Computed values

According to PBE+U, Na2Mn2O3F2 (C2/m) has a mean atomic volume of 16.2 Å^3/atom.
At the DFT-PBEsol level, PdPtSi2 (P21/m) (-1.5% uniaxial strain along [010]) (remark: doubtful: the k-mesh, or the interpolation on it, may be too coarse) shows a density of states N(E) averaged over approximately EF ± 0.2 eV of 0.247 states/eV per atom.
At the PET-MAD-S 1.6 (machine-learned potential) level, wurtzite InP (+2% strain along the [0001] axis, no transverse cell relaxation) shows an energy relative to the unstrained structure of 4.000 meV atom⁻¹ and an applied uniaxial stress (σ > 0 for tension) of 2.487 GPa.
In the lab, unstrained Bi2Te3 (R-3m) shows a volume of 33.87 Å³/atom (diffraction). At the GFN1-xTB (tight binding) level, Bi2Te3 (R-3m, no. 166) (-2.25% (0001) biaxial strain) shows a mean atomic volume of 29.8 Å^3/atom.
At the DFT-r2SCAN level, Ga3PAs2 (Cc, no. 9) (+2.25% (010) biaxial strain, out-of-plane dimension fixed) shows a ⟨dNN⟩ of 2.424 angstrom, a shortest center-to-vertex distance in the P coordination polyhedron of 2.394 angstrom and a longest P–neighbour distance in the first coordination sphere of 2.427 angstrom.
In the lab, CaF2 (Fm-3m) shows a smallest direct gap of 12.1 eV (far-UV reflectance). According to DFT-HSE06, PbCl2-type CaF2 has a computed minimum direct band gap of 9.599 eV.
As measured, NbFeSb (F-43m) has a Debye temperature of 375 K (polycrystal, calorimetric, C/T vs T² fit below 11 K). According to DFT-r2SCAN, NbFeSb (F-43m, no. 216) has a VRH Poisson's ratio of 0.288, a polycrystalline longitudinal sound velocity of 5.876 km s⁻¹, a transverse sound velocity vt of the polycrystalline aggregate of 3.207 km s⁻¹ and a ΘD (elastic) of 411.5 K.
At the PET-MAD-S 1.6 (machine-learned potential) level, Li2ZnAl (Fm-3m, no. 225) shows a mean atomic volume of 14.7 Å^3/atom.